{"compound": "dicopper antimonide", "system": "(100) surface slab, thickness: approx. 8 Å", "method": "PBE", "density of states within about 0.2 eV of the Fermi energy [states/eV per atom]": 0.385}
{"compound": "zinc-blende BP", "space_group": "F-43m", "system": "(110) surface, 6.4 Å film", "method": "SCAN", "remark": "doubtful: it includes the strain energy of another functional's geometry", "surface energy σ [J m⁻²]": 2.1}
{"compound": "zinc-blende aluminum antimonide", "system": "(110) slab, film 8.8 angstroms in thickness", "method": "r2SCAN", "ionisation energy [eV]": 5.1, "measured": "ionisation energy = 5.22 eV ((110) face)"}
{"compound": "FeCo3", "space_group": "P4/mmm, No. 123", "system": "(110) slab, film 7.1 angstroms in thickness", "method": "PBE", "net magnetization [μ_B/atom]": 2.0}
{"compound": "ζ-Nb4C3", "system": "(11-20) slab, film 4.7 angstroms in thickness", "method": "PBEsol", "density of states within about 0.2 eV of the Fermi energy [states/eV per atom]": 0.803}
{"compound": "hcp Ag", "space_group": "P63/mmc", "method": "SCC-DFTB (tight binding)", "density of states within about 0.4 eV of the Fermi energy [states/eV per atom]": 0.334}
{"compound": "barium-I", "system": "substitutional La, 1-in-32 replacement", "method": "PBEsol", "density of states within about 0.4 eV of the Fermi energy [states/eV per atom]": 1.413}
{"compound": "V3Al3BiSb2", "space_group": "C2", "method": "PBE", "average distance from Bi to its 14 nearest neighbors [Å]": 3.060, "average distance from Sb to its 14 nearest neighbors [Å]": 3.046}
{"compound": "WC-type VN", "space_group": "P-6m2", "system": "(11-20) surface, 6.9 Å film", "method": "PBEsol", "remark": "doubtful: it includes the strain energy of another functional's geometry", "surface energy σ [J m⁻²]": 3.5}
{"compound": "orthorhombic ditungsten carbide", "system": "(001) slab, film 7.8 angstroms in thickness", "method": "PBEsol", "surface energy σ [J m⁻²]": 3.8}
{"compound": "VMn", "space_group": "Pm-3m, No. 221", "system": "(110) slab, film 4.0 angstroms in thickness", "method": "LDA", "remark": "doubtful", "surface energy σ [J m⁻²]": 3.4}
{"compound": "Pb2WO5", "space_group": "C2/m, No. 12", "method": "LDA", "computed largest energy gap near the Fermi level [eV]": 2.828, "computed energy gap between occupied and unoccupied states [eV]": 2.828, "measured": "optical gap = 3.9 eV (at an unstated temperature, by ultraviolet and visible reflectance, on a powder)"}
{"compound": "Si5C2Ge3", "space_group": "I-4m2, No. 119", "system": "(100) slab, film 7.1 angstroms in thickness", "method": "LDA", "remark": "doubtful: it includes the strain energy of another functional's geometry", "surface energy σ [J m⁻²]": 1.1}
{"compound": "HfWO4", "space_group": "P-1", "system": "(100) surface, 15.0 Å film", "method": "LDA", "remark": "doubtful: it includes the strain energy of another functional's geometry", "surface energy σ [J m⁻²]": 2.3}
{"compound": "sinoite (disilicon dinitride oxide)", "system": "(010) slab, film 5.5 angstroms in thickness", "method": "PBE", "electron affinity (EA) [eV]": 3.4}
{"compound": "SnGePI", "space_group": "Pmn21", "system": "sheet, 2 layers", "method": "HSE06@PBE", "electron affinity (EA) [eV]": 4.0}
{"compound": "Ca2WMoO8", "space_group": "I-4, No. 82", "method": "PBE", "hole eff. mass (directional harmonic avg.) [m_0]": 2.260}
{"compound": "delafossite copper aluminum oxide", "space_group": "R-3m, No. 166", "system": "Ge dopant on an Al site, 1-in-7 replacement", "method": "PBEsol", "lattice parameter along the a axis [Å]": 2.858, "c [Å]": 17.20, "average nearest-neighbor distance at the 6-coordinate dopant site [Å]": 1.934, "relative change in mean atomic volume [%]": 2.137}
{"compound": "Co3FeNi2P4", "space_group": "Pm, No. 6", "method": "PBE", "formation energy from the elements [eV atom⁻¹]": -0.5}
{"compound": "GaInN2", "space_group": "R-3m", "method": "r2SCAN", "computed largest energy gap near the Fermi level [eV]": 0.918, "computed energy gap between occupied and unoccupied states [eV]": 0.918, "measured": "In0.5Ga0.5N (alloy, wurtzite, P63mc): band gap = 1.75 eV (film, 295 K, optical absorption)"}
{"compound": "MgHg4S5", "space_group": "R3m", "method": "PBE", "lattice parameter along the a axis [Å]": 4.206, "c [Å]": 51.28, "volumetric mass density [g/cm3]": 6.259, "mean nearest-neighbor separation [Å]": 2.557, "minimum nearest-neighbour distance [Å]": 2.469}
{"compound": "CuPt-ordered InGaSb2", "system": "(11-20) slab, film 4.4 angstroms in thickness", "method": "LDA", "ionisation energy [eV]": 5.0}
{"compound": "BaTl2", "space_group": "P63/mmc, No. 194", "system": "(10-10) slab, film 4.5 angstroms in thickness", "method": "LDA", "electron work function [eV]": 3.0}
{"compound": "CrTiZrN3", "space_group": "Imm2, No. 44", "method": "r2SCAN", "net magnetization [μ_B/atom]": 0.4}
{"compound": "vanadium(III) oxychloride", "space_group": "Pmmn, No. 59", "method": "PBE+U", "largest on-site spin moment [μB]": 1.858, "measured": "ordered moment = 1.3 μB (for V, roughly, at 2 K, by neutron diffraction, on a powder)"}
{"compound": "In2PAs", "space_group": "I-42d, No. 122", "system": "(110) slab, film 4.2 angstroms in thickness", "method": "LDA", "computed E_gap [eV]": 1.6}
{"compound": "theta-alumina", "system": "(001) slab, film 16.4 angstroms in thickness", "method": "PBEsol", "electron affinity (EA) [eV]": 3.9, "measured": "Al2O3 (phase not stated): electron affinity = 1.92 eV"}
{"compound": "Pt6GeGa2", "space_group": "P-6", "method": "LDA", "density of states within about 0.4 eV of the Fermi energy [states/eV per atom]": 0.439}
{"compound": "V2Mo8Ge3Si3", "space_group": "C2", "system": "neutral Mo vacancy (9-fold site), 32-atom cell", "method": "r2SCAN+rVV10", "density of states within about 0.4 eV of the Fermi energy [states/eV per atom]": 0.622}
{"compound": "BiSb3S2Te4", "space_group": "Cm, No. 8", "system": "Mg dopant on a Sb site (site 3 of 3), 1-in-9 replacement", "method": "PBE+D3(BJ)", "remark": "doubtful", "ΔE_sub [eV]": -1.8}
{"compound": "beta-germanium nitride", "space_group": "P63/m, No. 176", "system": "neutral interstitial N, cell size N_atoms = 28", "method": "HSE06", "computed largest energy gap near the Fermi level [eV]": 2.028, "computed energy gap between occupied and unoccupied states [eV]": 2.028, "total magnetization of the cell [μB]": 1, "largest on-site spin moment [μB]": 0.357}
{"compound": "Mo2SeTe3", "space_group": "Pm, No. 6", "method": "PBE+D3(BJ)", "average interlayer spacing [Å]": 13.04}